With DFT-LDA, we obtain for a neutral vacant Se site ($\mathrm{Va_{Se}}$) (site 2 of 2) in trigonal ordered In$_{0.25}$Ga$_{0.75}$Se$_{0.5}$S$_{0.5}$ (P3m1, no. 156) (32-atom cell) a theoretical largest energy gap near the Fermi level of 0.365 eV and a theoretical electronic gap between occupied and empty levels of 0.365 eV. Calculations on a neutral Zn-on-Hg antisite defect ($\mathrm{Zn_{Hg}}$) (next to 4 S) in monoclinic ordered Hg$_{0.4}$Zn$_{0.6}$S$_{0.8}$Se$_{0.2}$ (Cm, no. 8) (30-atom cell) with HSE06@PBE yield a theoretical largest energy gap near the Fermi level of 1.603 eV and a theoretical electronic gap between occupied and empty levels of 1.603 eV. With MS2, we obtain for O substituting for N (site 1 of 2) in YSc2N3 (C2/m) (1 in 15) a theoretical largest energy gap near the Fermi level of 0.453 eV and a theoretical electronic gap between occupied and empty levels of 0.000 eV. Calculations on rhombohedral Sc$_{2}$O$_{3}$ (R-3c, no. 167) with DFT (PBEsol) yield a theoretical largest energy gap near the Fermi level of 4.229 eV and a theoretical electronic gap between occupied and empty levels of 4.229 eV. Experiment gives Sc2O3 (Ia-3) a band gap of 6.3 eV. With r2SCAN meta-GGA, we obtain for monoclinic Te$_{2}$GeO$_{6}$ (P2$_{1}$/c, no. 14) a theoretical largest energy gap near the Fermi level of 4.255 eV and a theoretical electronic gap between occupied and empty levels of 4.255 eV. With HSE03, we obtain for a neutral Zn-on-Cd antisite defect ($\mathrm{Zn_{Cd}}$) in monoclinic ordered Cd$_{0.25}$Zn$_{0.75}$S$_{0.75}$Se$_{0.25}$ (Cm, no. 8) (under +1.6% of biaxial strain in the (001) plane (on the ordered crystal's own axes), 32-atom cell) a theoretical largest energy gap near the Fermi level of 2.336 eV and a theoretical electronic gap between occupied and empty levels of 2.336 eV. Calculations on a Pb atom occupying an Al lattice site ($\mathrm{Pb_{Al}}$) (site 1 of 3) in trigonal Al$_{3}$Ga$_{2}$InN$_{6}$ (P3m1, no. 156) (1 in 9) with PW91 yield a theoretical largest energy gap near the Fermi level of 0.578 eV and a theoretical electronic gap between occupied and empty levels of 0.000 eV. With PBE+D3(BJ), we obtain for Pb substituting for Ga in InGaO3 (R32) (1 in 8) a theoretical largest energy gap near the Fermi level of 0.920 eV and a theoretical electronic gap between occupied and empty levels of 0.000 eV. Experiment gives undoped InGaO3 (β-Ga2O3 type, C2/m) a band gap of 3.3 eV (approximate). Calculations on orthorhombic Be$_{4}$CdSSe$_{4}$ (Imm2, no. 44) with PBE+D3(BJ) yield a theoretical largest energy gap near the Fermi level of 2.727 eV and a theoretical electronic gap between occupied and empty levels of 2.727 eV. With HSE06 hybrid DFT, we obtain for monoclinic ordered SbSBr$_{0.25}$I$_{0.75}$ (Pm, no. 6) a theoretical largest energy gap near the Fermi level of 2.182 eV and a theoretical electronic gap between occupied and empty levels of 2.182 eV. Calculations on Cd substituting for In in ZnInAlO4 (Imma) (1 in 4) with HSE06 hybrid DFT yield a theoretical largest energy gap near the Fermi level of 2.822 eV, a theoretical electronic gap between occupied and empty levels of 0.000 eV, a total spin moment per cell of 1 Bohr magnetons and a largest single-site spin moment (m$_{max}$) of 0.129 Bohr magnetons. With GFN1-xTB (tight binding), we obtain for a neutral vacant S site ($\mathrm{Va_{S}}$) (site 3 of 4) in orthorhombic ordered Mo$_{0.75}$W$_{0.25}$S$_{2}$ (Imm2, no. 44) (24-atom cell) (remark: doubtful: it relaxed to a cell whose proportions differ from the given one's by over 8%) a theoretical largest energy gap near the Fermi level of 0.599 eV and a theoretical electronic gap between occupied and empty levels of 0.599 eV. Calculations on monoclinic TiMgO$_{3}$ (C2/m, no. 12) with HSE03 yield a theoretical largest energy gap near the Fermi level of 4.163 eV and a theoretical electronic gap between occupied and empty levels of 4.163 eV. Experimentally, TiMgO3 (geikielite, R-3) has a band gap of 3.7 eV. Calculations on a neutral vacant O site ($\mathrm{Va_{O}}$) in delafossite InAgO$_{2}$ (28-atom cell) with DFT (PBE) yield a theoretical largest energy gap near the Fermi level of 1.016 eV and a theoretical electronic gap between occupied and empty levels of 1.016 eV. When undoped InAgO2 (α, delafossite, R-3m) is measured, the band gap is 1.92 eV. Calculations on a Bi atom occupying a Se lattice site ($\mathrm{Bi_{Se}}$) (next to 2 Mo and 1 W) in orthorhombic ordered W$_{0.5}$Mo$_{0.5}$Se$_{2}$ (Pmmn, no. 59) (6.25% Bi) with DFT-LDA yield a theoretical largest energy gap near the Fermi level of 0.774 eV and a theoretical electronic gap between occupied and empty levels of 0.000 eV. When W0.5Mo0.5Se2 (monolayer, P63/mmc) is measured, the optical gap is 1.65 eV (monolayer, 12 K, photoluminescence). Calculations on neutral interstitial O ($\mathrm{O_{i}}$) in cinnabar-type HgO (under -0.75% of biaxial strain in the (0001) plane, 24-atom cell) with revPBE+D3(BJ) yield a theoretical largest energy gap near the Fermi level of 1.050 eV and a theoretical electronic gap between occupied and empty levels of 1.050 eV. As measured, undoped HgO (Pnma) has a band gap of 2.2 eV (at an unstated temperature). With LAK, we obtain for an Al atom occupying a Zn lattice site ($\mathrm{Al_{Zn}}$) (site 3 of 6) in trigonal ordered ZnS$_{0.5}$Se$_{0.5}$ (P3m1, no. 156) (5.56% Al) a theoretical largest energy gap near the Fermi level of 2.262 eV and a theoretical electronic gap between occupied and empty levels of 0.000 eV. With HSE06@PBE, we obtain for rhombohedral AlInO$_{3}$ (R32, no. 155) a theoretical largest energy gap near the Fermi level of 4.370 eV and a theoretical electronic gap between occupied and empty levels of 4.370 eV. With HSE03, we obtain for a neutral Ca-on-Li antisite defect ($\mathrm{Ca_{Li}}$) in orthorhombic CaLiN (Pnma, no. 62) (24-atom cell) (remark: doubtful: the moment doesn't fit the electron count, so bands are partly filled on this k-mesh) a theoretical largest energy gap near the Fermi level of 2.013 eV, a theoretical electronic gap between occupied and empty levels of 0.000 eV, a total spin moment per cell of 0.750 Bohr magnetons and a largest single-site spin moment (m$_{max}$) of 0.043 Bohr magnetons. Calculations on a Ba atom occupying a La lattice site ($\mathrm{Ba_{La}}$) in monoclinic La$_{2}$O$_{3}$ (C2/m, no. 12) (under -4.5% of biaxial strain in the (11-20) plane, 16.7% Ba) with PBEsol0 yield a theoretical largest energy gap near the Fermi level of 3.096 eV, a theoretical electronic gap between occupied and empty levels of 2.491 eV, a total spin moment per cell of 1 Bohr magnetons and a largest single-site spin moment (m$_{max}$) of 0.647 Bohr magnetons. When undoped La2O3 (P-3m1) is measured, the band gap is 6.0 eV (approximate). Calculations on trigonal ordered In$_{0.5}$Al$_{0.5}$N (P3m1, no. 156) (under +1.5% of biaxial strain in the (0001) plane (on the ordered crystal's own axes)) with HSE03 yield a theoretical largest energy gap near the Fermi level of 1.787 eV and a theoretical electronic gap between occupied and empty levels of 1.787 eV. Experimentally, In0.5Al0.5N (alloy, wurtzite, P63mc) has an optical gap of 2.56 eV (film, sputtered on sapphire, degenerate n-type 10^20-10^21 cm-3, Burstein-Moss shifted). Calculations on a Sb atom occupying a S lattice site ($\mathrm{Sb_{S}}$) in rhombohedral CdBeSSe (R3m, no. 160) (1 in 7) with DFT-LDA yield a theoretical largest energy gap near the Fermi level of 1.150 eV and a theoretical electronic gap between occupied and empty levels of 0.000 eV. Calculations on In5GaP6 (P-4m2) with DFT-LDA yield a theoretical largest energy gap near the Fermi level of 0.684 eV and a theoretical electronic gap between occupied and empty levels of 0.684 eV. Calculations on an Al atom occupying a Zn lattice site ($\mathrm{Al_{Zn}}$) in defect chalcopyrite In$_{2}$ZnSe$_{4}$ (under +0.75% of biaxial strain in the (001) plane, 1 in 5) with DFT-LDA yield a theoretical largest energy gap near the Fermi level of 0.816 eV and a theoretical electronic gap between occupied and empty levels of 0.000 eV. Experimentally, undoped In2ZnSe4 (defect chalcopyrite, I-4) has a band gap of 1.82 eV (photoelectric). Calculations on Ca3Ag3PAs2 (P3) with PBEsol0 yield a theoretical largest energy gap near the Fermi level of 0.255 eV and a theoretical electronic gap between occupied and empty levels of 0.255 eV. Calculations on rhombohedral ordered In$_{0.75}$Ga$_{0.25}$P (R3m, no. 160) with DFT (PBEsol) yield a theoretical largest energy gap near the Fermi level of 0.488 eV and a theoretical electronic gap between occupied and empty levels of 0.488 eV. In experiments on In0.75Ga0.25P (P63mc), the band gap is 1.6 eV (nanostructure, 10 K, photoluminescence assigned to band-to-band emission). With r2SCAN meta-GGA, we obtain for an In atom occupying a Sn lattice site ($\mathrm{In_{Sn}}$) (site 1 of 2) in monoclinic SnGeSiN$_{4}$ (Pm, no. 6) (1 in 4) a theoretical largest energy gap near the Fermi level of 2.039 eV and a theoretical electronic gap between occupied and empty levels of 0.000 eV. With HSE06@PBE, we obtain for Hf3SnO8 (P-43m) a theoretical largest energy gap near the Fermi level of 5.498 eV and a theoretical electronic gap between occupied and empty levels of 5.498 eV. Calculations on monoclinic Si$_{8}$O$_{15}$N (C2, no. 5) with PBE+D3 yield a theoretical largest energy gap near the Fermi level of 3.939 eV and a theoretical electronic gap between occupied and empty levels of 0.827 eV. Calculations on trigonal ordered Hg$_{0.5}$Zn$_{0.5}$Te (P3m1, no. 156) with PBE0 yield a theoretical largest energy gap near the Fermi level of 1.663 eV and a theoretical electronic gap between occupied and empty levels of 1.663 eV. With r2SCAN meta-GGA, we obtain for neutral interstitial H ($\mathrm{H_{i}}$) in polar orthorhombic HfO$_{2}$ (Pca2$_{1}$, no. 29) (24-atom cell) a theoretical largest energy gap near the Fermi level of 4.822 eV and a theoretical electronic gap between occupied and empty levels of 0.000 eV. Measurements on undoped HfO2 (phase not stated) find a band gap of 5.5 eV (bulk). With DFT (PBE), we obtain for a neutral Al-on-Ga antisite in In2GaAlN4 (Pm) (32-atom cell) a theoretical largest energy gap near the Fermi level of 0.906 eV and a theoretical electronic gap between occupied and empty levels of 0.906 eV.